1. Cu2CdSnS4 (Pmn21): r²SCAN highest phonon frequency 359 cm-1, highest longitudinal phonon frequency at gamma 359 cm-1, mean phonon frequency 186 cm-1, Debye temperature of the mean phonon frequency 356 K, widest phonon gap 79 cm-1, zero point energy 34.5 meV/atom
2. PS2F (No. 52): r²SCAN+rVV10 highest phonon frequency 822 cm-1, highest longitudinal phonon frequency at gamma 822 cm-1, mean phonon frequency 321 cm-1, Debye temperature of the mean phonon frequency 617 K, widest phonon gap 130 cm-1, zero point energy 59.8 meV/atom
3. ZnC2O4·2H2O (No. 15): r²SCAN+rVV10 highest phonon frequency 3582 cm-1, highest longitudinal phonon frequency at gamma 3582 cm-1, mean phonon frequency 910 cm-1, Debye temperature of the mean phonon frequency 1746 K, widest phonon gap 1694 cm-1, zero point energy 169.3 meV/atom
4. K2NiF4-type dibarium stannate: r²SCAN highest phonon frequency 710 cm-1, highest longitudinal phonon frequency at gamma 664 cm-1, mean phonon frequency 264 cm-1, Debye temperature of the mean phonon frequency 507 K, widest phonon gap 23 cm-1, zero point energy 49.1 meV/atom
5. VSiO3 (No. 15): r²SCAN+U highest phonon frequency 1130 cm-1, highest longitudinal phonon frequency at gamma 1117 cm-1, mean phonon frequency 482 cm-1, Debye temperature of the mean phonon frequency 925 K, widest phonon gap 93 cm-1, zero point energy 89.7 meV/atom
6. Ag2HgGeS4 (No. 121): r²SCAN highest phonon frequency 387 cm-1, highest longitudinal phonon frequency at gamma 385 cm-1, mean phonon frequency 172 cm-1, Debye temperature of the mean phonon frequency 330 K, widest phonon gap 71 cm-1, zero point energy 32.0 meV/atom
7. wurtzite-stannite Cu2HgGeS4: r²SCAN highest phonon frequency 392 cm-1, highest longitudinal phonon frequency at gamma 392 cm-1, mean phonon frequency 193 cm-1, Debye temperature of the mean phonon frequency 369 K, widest phonon gap 56 cm-1, zero point energy 35.8 meV/atom
8. HfZr2Ni4Bi2Sb2 (No. 121): r²SCAN highest phonon frequency 243 cm-1, highest longitudinal phonon frequency at gamma 243 cm-1, mean phonon frequency 159 cm-1, Debye temperature of the mean phonon frequency 304 K, widest phonon gap 0 cm-1, zero point energy 29.5 meV/atom
9. MgSi23 (No. 223): r²SCAN (remark: may be too low, without LO-TO splitting) highest phonon frequency 480 cm-1
10. CsNdTe2 (No. 166): r²SCAN+rVV10 highest phonon frequency 160 cm-1, highest longitudinal phonon frequency at gamma 160 cm-1, mean phonon frequency 84 cm-1, Debye temperature of the mean phonon frequency 161 K, widest phonon gap 0 cm-1, zero point energy 15.6 meV/atom
11. Nb3SeI3Br4 (No. 156): r²SCAN+rVV10 highest phonon frequency 325 cm-1, highest longitudinal phonon frequency at gamma 324 cm-1, mean phonon frequency 146 cm-1, Debye temperature of the mean phonon frequency 281 K, widest phonon gap 34 cm-1, zero point energy 27.2 meV/atom
12. CaTi2O4 (No. 63): r²SCAN+U highest phonon frequency 746 cm-1, highest longitudinal phonon frequency at gamma 738 cm-1, mean phonon frequency 358 cm-1, Debye temperature of the mean phonon frequency 686 K, widest phonon gap 0 cm-1, zero point energy 66.5 meV/atom
13. SrCaMo2O8 (I-4m2): r²SCAN highest phonon frequency 953 cm-1, mean phonon frequency 357 cm-1, Debye temperature of the mean phonon frequency 684 K, widest phonon gap 406 cm-1, zero point energy 66.3 meV/atom, isochoric specific heat at 298 K 0.511 J/(g K)
14. L21 Ni2VAl: r²SCAN highest phonon frequency 358 cm-1, mean phonon frequency 197 cm-1, Debye temperature of the mean phonon frequency 378 K, widest phonon gap 74 cm-1, zero point energy 36.6 meV/atom, isochoric specific heat at 298 K 0.467 J/(g K); vs expt.: Debye temperature = 358 K (calorimetric, low-temperature specific heat)
15. Zr2NiRuBi2 (No. 122): r²SCAN highest phonon frequency 240 cm-1, highest longitudinal phonon frequency at gamma 240 cm-1, mean phonon frequency 151 cm-1, Debye temperature of the mean phonon frequency 290 K, widest phonon gap 18 cm-1, zero point energy 28.1 meV/atom
16. nitratine (nitrate of soda) (No. 167): r²SCAN highest phonon frequency 1487 cm-1, highest longitudinal phonon frequency at gamma 1487 cm-1, mean phonon frequency 509 cm-1, Debye temperature of the mean phonon frequency 977 K, widest phonon gap 450 cm-1, zero point energy 94.7 meV/atom
17. LaCrOS2 (Pnma): r²SCAN highest phonon frequency 581 cm-1, highest longitudinal phonon frequency at gamma 581 cm-1, mean phonon frequency 253 cm-1, Debye temperature of the mean phonon frequency 485 K, widest phonon gap 32 cm-1, zero point energy 47.0 meV/atom
18. HgCd3Se4 (P-43m): r²SCAN+rVV10 highest phonon frequency 199 cm-1, highest longitudinal phonon frequency at gamma 199 cm-1, mean phonon frequency 118 cm-1, Debye temperature of the mean phonon frequency 227 K, widest phonon gap 28 cm-1, zero point energy 22.0 meV/atom
19. CoMnSeO6 (No. 15): r²SCAN+U (remark: may be too low, without LO-TO splitting) highest phonon frequency 728 cm-1
20. SrMn(BO3)2 (No. 148): r²SCAN+U highest phonon frequency 1353 cm-1, highest longitudinal phonon frequency at gamma 1334 cm-1, mean phonon frequency 531 cm-1, Debye temperature of the mean phonon frequency 1018 K, widest phonon gap 222 cm-1, zero point energy 98.7 meV/atom
21. BaCu2CoSe4 (No. 40): r²SCAN highest phonon frequency 275 cm-1, mean phonon frequency 136 cm-1, Debye temperature of the mean phonon frequency 261 K, widest phonon gap 13 cm-1, zero point energy 25.3 meV/atom, isochoric specific heat at 298 K 0.299 J/(g K)
22. SrSn3Se4 (Pm): r²SCAN+rVV10 highest phonon frequency 205 cm-1, highest longitudinal phonon frequency at gamma 205 cm-1, mean phonon frequency 107 cm-1, Debye temperature of the mean phonon frequency 206 K, widest phonon gap 0 cm-1, zero point energy 20.0 meV/atom
23. AgZn2AlS4 (I-42m): r²SCAN highest phonon frequency 483 cm-1, highest longitudinal phonon frequency at gamma 483 cm-1, mean phonon frequency 222 cm-1, Debye temperature of the mean phonon frequency 426 K, widest phonon gap 66 cm-1, zero point energy 41.3 meV/atom
24. gamma-cobalt(II) metavanadate (No. 2): r²SCAN+U highest phonon frequency 1014 cm-1, highest longitudinal phonon frequency at gamma 1013 cm-1, mean phonon frequency 405 cm-1, Debye temperature of the mean phonon frequency 778 K, widest phonon gap 43 cm-1, zero point energy 75.4 meV/atom